formula	symmetry	case	expt.	functional	remark	result
Ga5AlN6	P3m1	-	-	PBEsol	-	atomic volume 11 Å^3/atom
K3RbSeO4	R3m	-	-	MACE-MPA-0 (machine-learned potential)	-	elastic stiffness coefficient c11 19.63 GPa; elastic stiffness coefficient c12 5.69 GPa; elastic stiffness coefficient c13 8.94 GPa; elastic stiffness coefficient c33 23.89 GPa; elastic stiffness coefficient c44 8.47 GPa
AgNiPI	R3m	-	-	r2SCAN	-	electronic DOS in a window of about ±0.2 eV centered on the Fermi energy 0.491 states/eV per atom; average Fermi velocity 3.386 10⁵ m/s
Mn2SnSi	P-6m2	-	-	LDA	-	maximum local spin moment 1.726 Bohr magnetons
Ta2WPtSi4	Pm	ε = +1.5% along [010], all other strain components zero	-	PET-OMAD-S (machine-learned potential)	-	strain energy Es 2.923 meV per atom; uniaxial stress (tension positive) 4.004 GPa
YScAlN3	Imm2	under biaxial strain of -2% in the (010) plane	-	PET-OMat-S (machine-learned potential)	-	atomic volume 11 Å^3/atom
V2S3Se	-	two-dimensional crystal, in-plane strain: +4%, biaxial	-	r2SCAN	doubtful	VBM depth below vacuum 6.0 eV
As4Se3S3	-	two-dimensional crystal, +1% uniaxial strain along the shortest lattice vector	-	PBE	doubtful	hole eff. mass (directional harmonic avg.) 1.159 m0
TaSnS2Se2	P3m1	-	-	rev-vdW-DF2	-	ΔEf -0.6 eV atom⁻¹
AsSbSTe2	R3m	-	-	PBE+D3(BJ)	-	density 6.074 g/cm^3; average nearest-neighbour interatomic distance 2.831 Å; unit cell dimension a 4.016 Å; unit-cell parameter c 28.42 Å; average As-site bond length (6 nearest neighbors) 2.789 Å
PbSiGe2	Pmm2	-1.6% uniaxial strain along [100]	-	PBEsol	-	electronic DOS in a window of about ±0.2 eV centered on the Fermi energy 0.086 states/eV per atom; strain energy Es 1.881 meV per atom; uniaxial stress (tension positive) -1.340 GPa
Li2MnN2	P-3m1	ε = +1.5% along [1-100], all other strain components zero	-	HSE06	-	calculated energy gap 1.8 eV
zinc-blende HgSe	F-43m	under biaxial strain of +1.5% in the (001) plane	unstrained HgSe (F-43m): volume = 28.15 Å³/atom (diffraction)	r2SCAN	-	atomic volume 30 Å^3/atom
Cu3Al2	C2/m	under biaxial strain of +1.5% in the (001) plane	unstrained Cu3Al2 (δ): density = 6.25 g/cm³	PBEsol	-	unit cell dimension a 8.757 Å; b-axis length 2.950 Å; unit-cell parameter c 6.364 Å; density 6.345 g/cm^3; average nearest-neighbour interatomic distance 2.527 Å; shortest Cu–neighbor distance in the first coordination shell 2.526 Å
CoPdGe2	Pmn21	-	-	rSCAN	-	atomic volume 14 Å^3/atom
Mg2ZnCdO4	P-4m2	ε = +2% along [110], all other strain components zero	-	RPBE	doubtful	hole eff. mass (directional harmonic avg.) 0.724 m0
W6CdSiSe6	P-6	-	-	GFN1-xTB (tight binding)	-	atomic volume 20 Å^3/atom
ZrSiO4	P-6m2	-	ZrSiO4 (phase not stated): electronic permittivity = 3.8 (refractive index squared); ZrSiO4 (zircon, I41/amd): refractive index = 1.926 (at 589 nm, natural mineral), size of the birefringence = 0.059 (high-type zircon)	PBEsol	-	minimum optical phonon frequency ω_min at the Γ point (imaginary modes negative) 17.29 1/cm; mean high-frequency relative permittivity 2.324; n∞ (orientational average) 1.524; signed birefringence (nε − nω) 0.007
Hf3W3Al2C4	P3m1	-	-	SCAN	-	atomic volume 13 Å^3/atom
Ga3PAs2	Imm2	-	-	GFN1-xTB (tight binding)	-	atomic volume 23 Å^3/atom
Fe4Co3Ni	P4/mmm	+1.5% uniaxial strain along [110]	-	PW91	-	magnetic moment per atom 2.1 μB per atom
Rb2Li2AsBr	R3m	-	-	PBE	doubtful	hole eff. mass (directional harmonic avg.) 1.589 m0
HfSnSeS3	-	two-dimensional crystal	-	HSE06	-	calculated energy gap 1.0 eV
Hf3Ti5N8	Pmmm	-0.8% uniaxial strain along [100]	-	PBE	-	unit cell dimension a 4.344 Å; b-axis length 4.390 Å; unit-cell parameter c 8.786 Å; density 8.790 g/cm^3; average nearest-neighbour interatomic distance 2.154 Å; shortest Hf–neighbor distance in the first coordination shell 2.166 Å